Calculated properties

Q: What does DFT-PBEsol give for Fe3 Ni1 O4 in Pmmm (-2% biaxial strain in the (001) plane) (remark: doubtful)?
A: The net magnetic moment μ is 1.73 μ_B/atom.

Q: What does DFT-HSE06 give for Bi1 Fe2 La1 O6 in R3 (+1.6% biaxial strain in the (0001) plane)?
A: The net magnetic moment μ is 1.00 μ_B/atom.

Task: estimate the DFT (LDA) result for Al1 As1 Fe1 Mn1 in P2₁ (+1% uniaxial strain along [100]).
Answer: net magnetic moment μ 0.72 μ_B/atom

Q: What does MS2 give for CoPt in P4/mmm (on the lattice of PdPt)?
A: The net magnetic moment μ is 1.17 μ_B/atom.
In the lab, unstrained CoPt (P4/mmm) shows a net moment of 1.2 μB/atom.

Q: What does DFT-PBEsol give for Al6 V1 Zr1 in P4/mmm?
A: The net magnetic moment μ is 0.20 μ_B/atom.

Q: What does DFT-r2SCAN give for Co1 Mn1 Ni3 Pd3 in Pmm2?
A: The net magnetic moment μ is 1.16 μ_B/atom.

Task: estimate the PW91 result for TiVO4 in I-4m2.
Answer: net magnetic moment μ 0.16 μ_B/atom

Task: estimate the DFT-PBE result for Fe3Pd5 in Pmm2.
Answer: net magnetic moment μ 1.31 μ_B/atom